Simulation summary

| compound | symmetry | system | theory | remark | result | measured |
|---|---|---|---|---|---|---|
| TaAlPb2O6 | P4/mmm | +1% biaxial strain in (001), no Poisson relaxation | GGA-PBE | - | lowest optical phonon frequency at Γ (imaginary shown as negative) -55.71 cm^-1; mean electronic dielectric constant ε_∞ 6.603; n_avg (long-wavelength limit, mean over directions) 2.570 | - |
| VAgCsF6 | Imma | - | PBE+U | - | heat of formation -2.70 eV/atom | - |
| Al3P2As | P3m1 | -2.4% biaxial strain in the (0001) plane | HSE06@PBE | - | calculated band-gap energy 1.75 eV | - |
| TaPt2Si | Pmc21 | - | r²SCAN | - | density of electronic states g(E) within roughly 0.2 eV on either side of the Fermi level 0.443 states/eV per atom | - |
| InSc2Y2N5 | Cm | - | GGA-PBEsol | - | ρ 5.899 g/cc; avg. NN distance r_NN 2.276 angstrom | - |
| Al8RhNiIr2 | C222 | - | MACE-MPA-0 (machine-learned potential) | - | mean atomic volume 15.9 Å³ per atom | - |
| LiMn4O8 | R-3m | +2% uniaxial strain along [0001], other dimensions held | GGA-PBEsol | doubtful | density of electronic states g(E) within roughly 0.4 eV on either side of the Fermi level 0.312 states/eV per atom; spin polarization near the Fermi level -98.72 % | - |
| Cd6S5Se | P3m1 | - | DFT-LDA | - | electron effective mass 0.09 m_e | - |
| Pt3ZrSi3Ge | Pm | at 4 GPa | GGA-PBEsol | - | density of electronic states g(E) within roughly 0.2 eV on either side of the Fermi level 0.421 states/eV per atom | - |
| Ti2SiGe | C2/m | (001) biaxial strain, ε = -1.2% | GGA-PBE | - | distance from titanium to the furthest atom in its first coordination sphere 3.099 angstrom; ε_⊥ (normal to the (001) plane) 1.057 % | - |
| CdZn | Fd-3m | - | GGA-PBEsol | without LO-TO splitting | ω_max(Γ) 121 cm^-1 | - |
| InFeO2Cl2 | - | 2D sheet | GGA-PBE | - | maximum atom-resolved spin moment 4.151 Bohr magnetons | - |
| Cu2InAlO4 | C2/m | +1.5% shear strain between [001] and [010] | GGA-PBEsol | - | strain energy 0.615 meV/atom; shearing stress (τ) 1.116 GPa | - |
| Ba3SiSe | P3m1 | - | PET-OMat-S (machine-learned potential) | - | lowest optical phonon frequency at Γ (imaginary shown as negative) 21.80 cm^-1 | - |
| NiAs-type NiTe | P63/mmc | -1% biaxial strain in the (0001) plane | GGA-PBEsol | - | ε_⊥ (normal to the (0001) plane) 0.979 % | - |
| Co2Zr | Fd-3m | - | GGA-PBEsol | - | a-axis length 6.798 angstrom; ρ 8.842 g/cc; avg. NN distance r_NN 2.542 angstrom | a = 6.954 Å (MgCu2 type (C15), X-ray diffraction), density 8.46 g/cm³ |
| ZnMgO2 | P-4m2 | (001) biaxial strain, ε = -0.75% | r²SCAN | - | mean atomic volume 11.8 Å³ per atom | - |
| Fe2Sr2OS2F2 | I4/mmm | - | PW91 | - | density of electronic states g(E) within roughly 0.2 eV on either side of the Fermi level 0.446 states/eV per atom; spin polarization near the Fermi level -15.27 %; maximum atom-resolved spin moment 2.926 Bohr magnetons | ordered moment 3.3 μB (for Fe, give or take 0.1, taking the structure to be a non-collinear two-k one, at 12 to 20 K, by neutron diffraction, on a powder) |
| chalcopyrite SnZnAs2 | I-42d | - | PBE0 | - | calculated band-gap energy 1.25 eV | band gap 0.7 eV (polycrystal, thermal gap from Arrhenius slope of high-temperature conductivity) |
| CuCo | P-6m2 | (10-10) biaxial strain, ε = +2.25% | LDA (VWN) | - | density of electronic states g(E) within roughly 0.2 eV on either side of the Fermi level 1.125 states/eV per atom; Fermi velocity averaged over the Fermi surface 2.933 10⁵ m/s; spin polarization near the Fermi level -67.60 %; maximum atom-resolved spin moment 1.557 Bohr magnetons | - |
| PbSi2C2Sn | P3m1 | uniaxial strain ∥ [0001]: -1.2% | rev-vdW-DF2 | - | a-axis length 3.162 angstrom; unit-cell parameter c 22.89 angstrom; ρ 6.804 g/cc; avg. NN distance r_NN 2.123 angstrom; shortest Sn nearest-neighbour distance 2.257 angstrom; distance from tin to the furthest atom in its first coordination sphere 2.332 angstrom | - |
| Na2GeO3 | Cmc21 | -3% biaxial strain in the (001) plane | GGA-PBEsol | doubtful | hole effective mass (harmonic mean over directions) 3.485 m_e | - |
| SnSi5C6 | Cm | - | r²SCAN | - | calculated minimum direct band gap 1.549 eV | - |
| NaKCl2 | P-3m1 | (0001) biaxial strain, ε = +0.75% | GGA-PBE | - | a-axis length 4.195 angstrom; unit-cell parameter c 7.297 angstrom; ρ 1.986 g/cc; avg. NN distance r_NN 2.979 angstrom; shortest K nearest-neighbour distance 3.151 angstrom; distance from potassium to the furthest atom in its first coordination sphere 3.151 angstrom | unstrained Na0.5K0.5Cl (alloy, Fm-3m): density 2.0368 g/cm³ (directly measured bulk density, includes Schottky defects) |
| Ni2Cs4O5 | C2/c | - | r²SCAN | - | magnetization M 0.00 μB/atom | - |
| AlInO3 | R-3 | - | GGA-PBEsol | - | C13 117.0 GPa; C33 317.4 GPa; C44 81.80 GPa; polycrystalline Poisson's ratio ν (Hill average) 0.301; aggregate compressional wave velocity V_P 7.323 km s⁻¹; polycrystalline transverse sound velocity 3.908 km s⁻¹ | - |
| Mg3Ag2P2S | P4/mmm | - | AM05 | - | heat of formation -0.49 eV/atom | - |
| RuTaSi | Ima2 | +2% biaxial strain in (001), no Poisson relaxation | LAK | - | density of electronic states g(E) within roughly 0.4 eV on either side of the Fermi level 0.647 states/eV per atom | - |
| In2AlN3 | Cmc21 | +1.5% biaxial strain in the (100) plane | SevenNet-0 (machine-learned potential) | - | strain energy 5.575 meV/atom; mean in-plane stress σ_∥ (positive = tensile) 4.166 GPa | - |
| Ge2CO6 | C2 | - | PBE0@PBE | - | calculated minimum direct band gap 6.121 eV | - |
| Cr2CGe MAX phase | P63/mmc | - | GGA-PBEsol | - | magnetization M 0.00 μB/atom | - |
| InGaSe2 | R3m | at 2 GPa | rVV10 | - | mean atomic volume 26.5 Å³ per atom | - |